formula, symmetry, system, functional, remark, result, expt.
Nb2AlCN2, I4mm, -, DFT-LDA, -, DOS within ~0.2 eV of E_F 0.277 states/eV per atom, -
MnCoNi6, No. 123, "+3% uniaxial strain along [001], other dimensions held", DFT (PBE), -, DOS within ~0.2 eV of E_F 1.163 states/eV per atom; near-E_F spin polarization -66.95 %; maximum atom-resolved spin moment 3.440 μ_B; strain-induced change in total energy 7.795 meV per atom; applied uniaxial stress (σ > 0 for tension) 7.151 GPa, -
rhombohedral Sb, No. 166, -, rSCAN, doubtful, DOS within ~0.2 eV of E_F 0.053 states/eV per atom, -
half-Heusler NiMnSb, F-43m, -, DFT (PBE), -, DOS within ~0.2 eV of E_F 0.241 states/eV per atom; mean Fermi speed 8.182 10⁵ m/s; near-E_F spin polarization 94.33 %; maximum atom-resolved spin moment 3.631 μ_B, "ordered moment 3.85 μB (for Mn, XMCD sum rules)"
LiSb2, No. 63, -, r²SCAN+D3(BJ), -, DOS within ~0.2 eV of E_F 0.332 states/eV per atom, -
LaCo2B2, No. 139, "+1.6% biaxial strain in the (001) plane, other dimensions held", DFT-LDA, -, DOS within ~0.2 eV of E_F 0.468 states/eV per atom; strain-induced change in total energy 8.465 meV per atom; direction-averaged in-plane stress σ_ip (positive for tension) 6.357 GPa, -
MgSi3, No. 187, -, DFT (PBEsol), -, DOS within ~0.2 eV of E_F 0.397 states/eV per atom, -
CsCl-type LaHg, No. 221, -, revPBE, -, DOS within ~0.2 eV of E_F 1.453 states/eV per atom; mean Fermi speed 3.219 10⁵ m/s, -
ordered RuCl0.5Br2.5, No. 38, "-1.5% uniaxial strain along [100], other dimensions held", PBE+D3(BJ), -, DOS within ~0.2 eV of E_F 0.706 states/eV per atom; strain-induced change in total energy 1.482 meV per atom; applied uniaxial stress (σ > 0 for tension) -1.401 GPa, -
MoPtSe4, No. 187, -, GFN1-xTB (tight binding), -, DOS within ~0.2 eV of E_F 0.603 states/eV per atom, -
MoP, P-6m2, -, LDA+SOC, -, DOS within ~0.2 eV of E_F 0.386 states/eV per atom; mean Fermi speed 6.261 10⁵ m/s, -
La2FeAlO6, P4/mmm, at 5 GPa, vdW-DF-cx, -, DOS within ~0.2 eV of E_F 0.266 states/eV per atom; near-E_F spin polarization -58.05 %, -
ZrNbN2, No. 25, on the lattice of TaNbN2, r2SCAN meta-GGA, -, DOS within ~0.2 eV of E_F 0.456 states/eV per atom; mean Fermi speed 3.772 10⁵ m/s, -
V3Sb2, R-3m, "+2% biaxial strain in the (0001) plane, other dimensions held", r2SCAN meta-GGA, -, DOS within ~0.2 eV of E_F 0.798 states/eV per atom; strain-induced change in total energy 12.57 meV per atom; direction-averaged in-plane stress σ_ip (positive for tension) 5.426 GPa, -
InGa2Bi3, P3m1, -1.6% biaxial strain in the (0001) plane, DFT (PBE), -, DOS within ~0.2 eV of E_F 0.127 states/eV per atom; strain-induced change in total energy 3.935 meV per atom; direction-averaged in-plane stress σ_ip (positive for tension) -1.137 GPa, -
AlB2-type NbB2, No. 191, at 2.5 GPa, DFT (PBEsol), -, DOS within ~0.2 eV of E_F 0.339 states/eV per atom; mean Fermi speed 8.224 10⁵ m/s, -